DFT results

crystal & symmetry & system & method & result & observed \\
\hline
PbCd$_{2}$ZnSe$_{4}$ & No. 6 & -2.4% isotropic strain within the (001) plane & HSE06 & calculated smallest valence-to-conduction band gap at the same k-point 2.033 eV; strain energy per atom 5.514 meV atom⁻¹; mean biaxial stress (tension positive) -1.338 GPa & - \\
Cs$_{6}$OS$_{2}$ & No. 164 & - & GGA-PBEsol & calculated smallest valence-to-conduction band gap at the same k-point 2.274 eV & - \\
CdI2-type hafnium diselenide & - & +1.5% isotropic strain within the (0001) plane & M08-SO & calculated smallest valence-to-conduction band gap at the same k-point 4.421 eV & unstrained HfSe2 (1T, P-3m1): smallest direct gap = 2.02 eV (reflectivity) \\
MgZnO$_{2}$ & No. 160 & (10-10) plane strained biaxially by +3.6%, remaining dimensions unchanged & HSE06 & calculated smallest valence-to-conduction band gap at the same k-point 2.943 eV & MgZnO2 (alloy, P63mc): band gap = 4.5 eV (film) \\